Within r²SCAN, Mg2ZrSn intermetallic in P4/mmm is found to have a width of the hyperbolic range of photon energy of 0.00 eV, a chroma C* of 4, a lightness L* of 75, a redness a* of 2, a yellowness b* of 3 and a least plasma energy over polarisations of 4.09 eV.
dugganite-type Pb3Zn3V2TeO14 was studied in HSE06, of the electrons alone, at long wavelengths, where its birefringence equals 0.014 and its refractive index equals 1.957. When Pb3Zn3V2TeO14 (cheremnykhite) is measured, the refractive index is 1.997 (at 589 nm, greatest principal value).
La2Cu2Tl intermetallic in Cmmm was studied in Meep, on r2SCAN, where its wire-grid extinction ratio at 248 nm equals 20.1 dB and its wire-grid transmittance at 248 nm equals 44 %.
Zr3Ag4Zn2 intermetallic in Cccm (temperature: 300) was studied in PET-OMAD, anharmonic (SCPH), on a structure that the potential relaxed and DFT didn't, where its lowest static frequency in the superlattice at 300 K by SCPH in a learned potential equals 28 cm⁻¹, its static frequency of the softest mode that doubles the cell at 300 K by SCPH in a learned potential equals 44 cm⁻¹, its anharmonicity σ, with zero-point motion, at 300 K by SCPH in a learned potential equals 0.20, its vibrational free energy at 300 K by SCPH in a learned potential equals -37.2 meV per atom, its temperature from which it is stable by SCPH in a learned potential equals 0.0 K and its anharmonicity σ, without zero-point motion, at 300 K by SCPH in a learned potential equals 0.20.
Within PBEsol, for the best-conducting or the mean polarisation, AlNb3N4 in Pm-3m (wavelength: 800, thickness: 10) (remark: above a zero of ε1 at 3.32 eV that is too damped to count) is found to have an energy of the lowest plasmon for the best-conducting or the mean polarisation of 20.52 eV.
Fe3Se8 (iron selenide) in R-3 was studied in r²SCAN (remark: the magnetic order is undecided), where its largest atomic moment equals 3.33 μB, its magnetisation equals 0.15 T and its size of the spin polarisation at Fermi level equals 26 %.
orthorhombic lanthanum titanium trioxide in Pnma was studied in r2SCANh, where its computed band gap equals 1.25 eV. In experiments on LaTiO3 (Pnma), the band gap is 0.2 eV (300 K, optical conductivity).
fergusonite dysprosium orthoniobate was studied in r2SCAN0, where its volume equals 12.1 Å³/atom.
Within r2SCAN+rVV10, Hg2CdTeSe2 in I-4m2 is found to have a bulk modulus of 48 GPa.
zinc-blende GeSi in F-43m was studied in a calculation of effective masses (r2SCAN on HSE06's structure, without spin-orbit coupling), where its holes' distance to the next band at their edge equals 0.00 eV.
Within r2SCAN+U, TbGaO3 in Pnma is found to have an energy of formation of -3.10 eV/atom.
MgTlIn intermetallic in P-62m was studied in r²SCAN, where its density equals 7.30 g/cm³, its energy above competing phases equals 98 meV/atom, its cohesive energy equals 2.06 eV/atom and its states at Fermi level equals 0.40 per eV per atom.